Computed values

According to PBEsol, substitutional Zn on the Ga site (site 2 of 3) in rhombohedral indium gallium oxide (InGa3O6) in R3, #146 (16.7% Zn substitution) (remark: doubtful) has a theoretical widest gap near the Fermi level of 1.836 eV. In the lab, (In0.25Ga0.75)2O3 (alloy) shows a band gap of 4.55 eV (PLD film). At the r2SCANh level, a neutral S vacancy defect in trigonal ScInCS in P3m1, #156 (36-site supercell) shows a theoretical widest gap near the Fermi level of 1.529 eV and a theoretical gap between filled and empty levels of 1.529 eV. According to PBEsol, substitutional N on the O site (site 3 of 3) in orthorhombic strontium hafnate in Cmcm, #63 (8.33% N substitution) has a theoretical widest gap near the Fermi level of 2.744 eV and a theoretical gap between filled and empty levels of 0.000 eV. In experiments on undoped SrHfO3 (cubic perovskite, Pm-3m), the band gap is 6.1 eV. According to mBJ, HgZn4S5 in R3m has a theoretical widest gap near the Fermi level of 2.159 eV and a theoretical gap between filled and empty levels of 2.159 eV. At the HSE06 level, trigonal CdZnSSe in P3m1, #156 shows a theoretical widest gap near the Fermi level of 1.673 eV and a theoretical gap between filled and empty levels of 1.673 eV. Experimentally, Cd0.5Zn0.5S0.5Se0.5 (wurtzite, P63mc) has a band gap of 2.43 eV (film, 300 K, optical transmission). At the rSCAN level, a neutral Al self-interstitial in rhombohedral indium aluminum sulfide (InAlS3) in R3c, #161 (30-site supercell) shows a theoretical widest gap near the Fermi level of 0.559 eV and a theoretical gap between filled and empty levels of 0.000 eV. According to HSE06, substitutional Ge on the Al site (next to 4 P) in trigonal Al3P2As in P3m1, #156 (on 1 of 12 sublattice sites) (remark: doubtful) has a theoretical widest gap near the Fermi level of 1.183 eV, a net spin moment of the cell of 0.500 μB and a largest spin moment on one atom of 0.011 μB. At the PBE0 level, substitutional Cd on the Au site in P-gold monobromide (12.5% Cd-doped, under +1.2% (001) epitaxial strain) shows a theoretical widest gap near the Fermi level of 0.294 eV and a theoretical gap between filled and empty levels of 0.000 eV. According to PW91, cubic perovskite STO has a theoretical widest gap near the Fermi level of 1.897 eV and a theoretical gap between filled and empty levels of 1.897 eV. Experiment gives it a band gap of 3.25 eV (perovskite, ellipsometry). According to PBEsol, trigonal indium gallium aluminum phosphide (InGaAlP3) in P3m1, #156 has a theoretical widest gap near the Fermi level of 1.057 eV and a theoretical gap between filled and empty levels of 1.057 eV. According to PW91, Si7P in Amm2 (middle pair) has a theoretical widest gap near the Fermi level of 0.251 eV and a theoretical gap between filled and empty levels of 0.000 eV. At the LDA level, monoclinic scandium aluminum nitride (ScAlN2) in C2/m, #12 shows a theoretical widest gap near the Fermi level of 0.617 eV and a theoretical gap between filled and empty levels of 0.617 eV. According to PBE0+D3(BJ), trigonal Al3PAs2 in P3m1, #156 has a theoretical widest gap near the Fermi level of 2.854 eV and a theoretical gap between filled and empty levels of 2.854 eV. According to PBEsol+D3, substitutional Zn on the Al site in wurtzite aluminum nitride in P6_3mc, #186 (25% Zn substitution) has a theoretical widest gap near the Fermi level of 3.008 eV and a theoretical gap between filled and empty levels of 0.000 eV. Experimentally, undoped AlN (P63mc) has a band gap of 6.0 eV (direct). According to r2SCAN0, a neutral Al vacancy defect (site 1 of 2) in trigonal indium aluminum nitride (InAlN2) in P3m1, #156 (32-site supercell) (remark: doubtful) has a theoretical widest gap near the Fermi level of 1.494 eV. In experiments on Al0.5In0.5N (alloy, wurtzite, P63mc), the optical gap is 2.56 eV (film, sputtered on sapphire, degenerate n-type 10^20-10^21 cm-3, Burstein-Moss shifted). At the PBE0 level, chalcopyrite ZGP in I-42d, #122 shows a theoretical widest gap near the Fermi level of 2.579 eV and a theoretical gap between filled and empty levels of 2.579 eV. When it is measured, the band gap is 2.2 eV. At the PBE0@PBE level, a neutral Cd-on-Se antisite in trigonal Cd3SeTe2 in P3m1, #156 (24-site supercell) shows a theoretical widest gap near the Fermi level of 0.819 eV. At the PBEsol level, Hg substituting for Ga (4-fold site) in InGaO3 in P1 (1 in 6) shows a theoretical widest gap near the Fermi level of 0.629 eV and a theoretical gap between filled and empty levels of 0.000 eV. As measured, undoped InGaO3 (β-Ga2O3 type, C2/m) has a band gap of 3.3 eV (approximate). At the PBE+D3(BJ) level, a neutral Mg self-interstitial in rhombohedral magnesium nitride chloride in R-3m, #166 (28-site supercell) shows a theoretical widest gap near the Fermi level of 1.865 eV and a theoretical gap between filled and empty levels of 0.587 eV. According to PBE0@PBE, orthorhombic lanthanum tantalate in Cmc2_1, #36 has a theoretical widest gap near the Fermi level of 6.012 eV and a theoretical gap between filled and empty levels of 6.012 eV. At the rev-vdW-DF2 level, a neutral S-on-Se antisite in orthorhombic Li3PS2Se2 in Fmm2, #42 (32-site supercell) shows a theoretical widest gap near the Fermi level of 2.188 eV and a theoretical gap between filled and empty levels of 2.188 eV. At the HSE06 level, Li2TiF6 in P42/mnm shows a theoretical widest gap near the Fermi level of 6.787 eV and a theoretical gap between filled and empty levels of 6.787 eV. At the PBEsol level, substitutional S on the O site in rutile titania (on 1 of 16 sublattice sites) shows a theoretical widest gap near the Fermi level of 1.489 eV and a theoretical gap between filled and empty levels of 1.489 eV. In the lab, undoped TiO2 (rutile, P42/mnm) shows a band gap of 3.0 eV (bulk). According to HSE06, Sb substituting for Ge in Ge3Si3N8 in P-6 (16.7% Sb) has a theoretical widest gap near the Fermi level of 2.850 eV and a theoretical gap between filled and empty levels of 0.000 eV.